HSE06 gives monoclinic Rb4AuHCl2 in P2/m, no. 10 (remark: without LO-TO splitting) a highest Γ-point phonon frequency of 412 cm-1. Measurements on Bi2Te2S (R-3m) find a volume of 32.48 Å³/atom (diffraction). r2SCAN+rVV10 gives tetradymite (Bi2Te2S) in R-3m an average volume per atom of 31.8 A^3/atom. PET-MAD-S 1.6 (machine-learned potential) gives orthorhombic K4Be4AsP3 in Imm2, no. 44 a bulk modulus K of 48 GPa. HSE06+D3 predicts that orthorhombic AuC2N3 in Cmcm, no. 63 has a theoretical energy band gap of 3.65 eV. HSE06 gives tetragonal RhCuAl6 in P4/mmm, no. 123 (remark: doubtful: it includes the strain energy of another functional's geometry) an E_f of -0.31 eV atom⁻¹. HSE06 gives monoclinic MgCuF4 in P21/c, no. 14 (using the MgAgF4 cell parameters) (remark: without LO-TO splitting) a highest Γ-point phonon frequency of 476 cm-1. r²SCAN gives tetragonal MgGa2PbN4 in I-42m, no. 121 an E_f of -0.29 eV atom⁻¹. HSE06+BSE predicts that orthorhombic BeZnS2 in Pmn21, no. 31 has a refractive index at λ = 589 nm from the Bethe–Salpeter equation of 2.544. PBEsol gives Ti2WPd in P4/mmm a lowest q = 0 optical phonon frequency ν_opt (minus sign if imaginary) of 124.3 cm-1, a phonon contribution to the basal-plane electrical resistivity at 300 K of 15.58 μΩ-cm, a c-axis resistivity due to electron-phonon scattering at 300 K of 25.95 μΩ-cm, an electron-phonon mass enhancement parameter λ of 0.369 and an electronic mean free path at T = 300 K of 7.042 nm. r²SCAN gives monoclinic Ba3WO6 in C2/m, no. 12 an average volume per atom of 16.9 A^3/atom. WC predicts that orthorhombic SrS2 in Immm, no. 71 has an E_f of -1.54 eV atom⁻¹. PET-OMat-S (machine-learned potential) gives PbO2 in C2/m (+2% uniaxial strain along [010]) an energy difference ΔE with respect to the unstrained lattice of 2.721 meV atom⁻¹ and an axial stress under uniaxial loading (tensile positive) of 2.834 GPa. PBEsol predicts that trigonal CaScNi2As2 in P-3m1, no. 164 has a theoretical energy band gap of 0.00 eV. r²SCAN predicts that monoclinic Cu2InAlO4 in P2/m, no. 10 has a lattice parameter along the a axis of 5.406 angstrom, a lattice constant b of 3.059 angstrom, a c-axis lattice parameter of 5.988 angstrom, a density of 5.869 g/cm3, a mean nearest-neighbour distance of 1.891 angstrom and a conventional unit cell angle β of 108.0 °. SOGGA predicts that cubic antiperovskite Sr3GeO in Pm-3m (remark: without LO-TO splitting) has a highest Γ-point phonon frequency of 283 cm-1. SCAN+rVV10 predicts that beta-V2O5 in P21/m (+2.4% biaxial strain in the (001) plane, other dimensions held) (remark: doubtful: the cell isn't fully relaxed) has an energy difference ΔE with respect to the unstrained lattice of 10.65 meV atom⁻¹ and a mean biaxial stress (tension positive) of 6.415 GPa.